DFT results

| Formula | Space group | Case | lab value | Functional | Result |
|---|---|---|---|---|---|
| Rb₂Cu₂TiS₄ | #132 | - | band gap 2.19 eV (optical absorption) | CAM-B3LYP | theoretical maximum gap around the Fermi energy 5.367 eV; theoretical energy gap between occupied and unoccupied states 5.367 eV |
| Cu₂GeO₃ | #9 | (010) face, slab thickness = 10.6 Å | - | HISS | theoretical lowest direct band-gap energy E_dir 2.383 eV |